Simulation summary

Crystal & Space group & Case & Functional & Theoretical band gap [eV] & measured \\
\hline
CdPbSe$_2$ & R3m & - & hybrid DFT (HSE06) & 1.7 & - \\
Al$_7$InPd$_4$ & P$\bar{4}$3m & - & TPSS & 0.0 & - \\
Pb$_3$SeSnTe$_3$ & R3m & - & DFT (LDA) & 0.2 & - \\
Bi$_2$ClLuO$_4$ & P4/mmm & with the lattice vectors of SmBi$_2$O$_4$Cl & hybrid DFT (HSE06) & 2.4 & - \\
L12 NbRh$_3$ & - & -1% (111) biaxial strain & DFT (LDA) & 0.0 & - \\
MoNi$_4$ & I4/m & +3% (001) biaxial strain & hybrid DFT (HSE06) & 0.0 & unstrained MoNi4 (I4/m): band gap = 0 eV (metallic, no gap) \\
MgTiGa2 & P4/mmm & -0.8% uniaxial strain along [001] & DFT (LDA) & 0.0 & - \\
C$_2$SiTi & P6$_3$mc & - & TPSS & 1.0 & - \\